K4HgP2 (R-3m) by DFT (r2SCAN) -> ΔEf -0.49 eV atom⁻¹
orthorhombic Sc3GaAlSb5 (Imm2, orthorhombic) by PET-MAD-S 1.6 (machine-learned potential) -> Voigt–Reuss–Hill shear modulus 13.28 GPa, Hill Young's modulus EH 36.54 GPa, isotropic Poisson ratio (VRH) 0.375, speed of sound (longitudinal, polycrystalline) 3.974 km/s, transverse acoustic velocity vT in polycrystalline form 1.775 km/s, Debye characteristic temperature from elastic data 185.7 K
Mg2In2O5 (P63/mmc) by TASK -> calculated VBM–CBM gap 3.02 eV
Cd3HgS4 (Amm2), -0.75% biaxial strain in the (010) plane by DFT (PBEsol) -> CBM effective mass 0.10 m_0
LiHS (Pmc21) by PET-OMAD-S+D3(BJ) (machine-learned potential) -> V/N 14.2 Å^3/atom [measured: volume 15.81 Å³/atom (diffraction)]
tetragonal YCuZnAl2 (I4mm, tetragonal) by DFT (r2SCAN) -> ΔEf -0.49 eV atom⁻¹
Ta2WMoN4 (P3m1) by DFT (PBEsol) -> average DOS within approximately ±0.2 eV of the Fermi level 0.299 states/eV per atom
hexagonal titanium(IV) sulfide (TiS2) (P6_3/mmc, hexagonal) by PET-OMat-S (machine-learned potential) (remark: doubtful: it includes the strain energy of another functional's geometry) -> total energy with respect to the C2/m structure -13.97 meV per atom
trigonal Sr6Pt2Au (P-31m, trigonal), biaxial ε∥ = -1.2%, (0001) plane by DFT (PBEsol) -> V/N 37.0 Å^3/atom
Sr2ZrAu3Sb4 (P-4m2), on the lattice of Sr2ZrPd3Sb4 by DFT (PBEsol) -> mean NN distance 2.831 Å, average distance from the Au site to the atoms in its nearest-neighbour shell 2.747 Å
cubic NaMoGa2F6 (Fm-3m, cubic) by hybrid DFT (HSE06) -> mass per unit volume 3.956 g cm⁻³, mean NN distance 2.260 Å, length of lattice vector a 8.551 Å, mean bond length between the Ga site and its 12 nearest neighbours 3.025 Å
1T-NbSe2 (P-3m1), +1.2% uniaxial strain along [1-100] by PBEsol+DMFT -> largest screened d-shell local moment in the paramagnetic phase 0.186 μB, largest instantaneous d-shell magnetic moment 1.708 μB, m*/m_band 1.126
C8H6N2S6 (P21/c) by r²SCAN+D3(BJ) -> CBM effective mass 0.79 m_0
V4ZrS10 (P-3m1), -3% biaxial strain in the (0001) plane by r²SCAN+rVV10 -> calculated VBM–CBM gap 0.00 eV
hexagonal CaRh3Ga2 (P6/mmm, hexagonal) by DFT (r2SCAN) -> average DOS within approximately ±0.2 eV of the Fermi level 0.483 states/eV per atom
trigonal Fe2Ni3Ge (P-3m1, trigonal) by DFT (PBEsol) -> average DOS within approximately ±0.4 eV of the Fermi level 0.852 states/eV per atom, spin polarization ratio near the Fermi energy -38.87 %, maximum spin magnetic moment on a single atom 2.661 μB
orthorhombic Zr3Ni4Si3Ge (Imm2, orthorhombic), biaxial ε∥ = -2%, (001) plane by v2-sregTM -> average DOS within approximately ±0.4 eV of the Fermi level 0.400 states/eV per atom
hexagonal LaZnAl (P6_3mc, hexagonal), shear strain of +3.38% between the [11-20] and [1-100] directions by hybrid DFT (HSE06) -> calculated VBM–CBM gap 0.00 eV
CsY5S8 (C2/m), -2.4% biaxial strain in the (001) plane by hybrid DFT (HSE06) -> calculated VBM–CBM gap 2.98 eV
Ba2Zn2Sn (C2/c) by DFT (PBEsol) -> ΔEf -0.37 eV atom⁻¹
baddeleyite-type hafnium dioxide, shear strain of +4.5% between the [010] and [001] directions by hybrid DFT (HSE06) -> mean NN distance 2.057 Å, minimum first-shell coordination distance d_min of O 2.021 Å, longest O–X distance (X = first-shell neighbor) 2.301 Å
TaRh3 (I4/mmm) by DFT (r2SCAN) -> ΔEf -0.59 eV atom⁻¹
Mg2CdY3Cu3 (Amm2), -0.75% biaxial strain in the (001) plane by r²SCAN+D3(BJ)-ATM -> average DOS within approximately ±0.2 eV of the Fermi level 0.740 states/eV per atom, energy difference ΔE with respect to the unstrained lattice 0.877 meV per atom, average in-plane stress (tensile positive) -0.851 GPa
rhombohedral Ta6Nb6PdPt3 (R3, rhombohedral) by MACE-MPA-0 (machine-learned potential) -> V/N 17.3 Å^3/atom
tetragonal BaPtCdGa2 (I-4m2, tetragonal) by DFT (r2SCAN) -> V/N 23.1 Å^3/atom
hexagonal KNbSe2 (P6_3/mmc, hexagonal) by MACE-MPA-0 (machine-learned potential) -> stiffness matrix element C44 34.35 GPa, isotropic Poisson ratio (VRH) 0.261, speed of sound (longitudinal, polycrystalline) 4.836 km/s, transverse acoustic velocity vT in polycrystalline form 2.750 km/s, Debye characteristic temperature from elastic data 319.8 K
trigonal Au4Ga3Pb3 (P3m1, trigonal) by WC -> average DOS within approximately ±0.2 eV of the Fermi level 0.347 states/eV per atom
MgBiSeS (R3m) by TPSS -> average DOS within approximately ±0.2 eV of the Fermi level 0.325 states/eV per atom, average Fermi velocity 5.832 10⁵ m/s
hexagonal americium(III) iodide (AmI3) (P6_3/m, hexagonal) by hybrid DFT (HSE06) -> maximum spin magnetic moment on a single atom 6.078 μB
tetragonal moly disilicide (MoSi2) (P4/mmm, tetragonal), in the FeSi2 lattice by MVS -> average DOS within approximately ±0.2 eV of the Fermi level 0.568 states/eV per atom, average Fermi velocity 4.020 10⁵ m/s
orthorhombic W3MoN4 (Fdd2, orthorhombic) by PET-OMAD-S (machine-learned potential) -> V/N 10.0 Å^3/atom
trigonal PtNi3Ge2 (P3m1, trigonal) by DFT-LDA -> average DOS within approximately ±0.4 eV of the Fermi level 0.523 states/eV per atom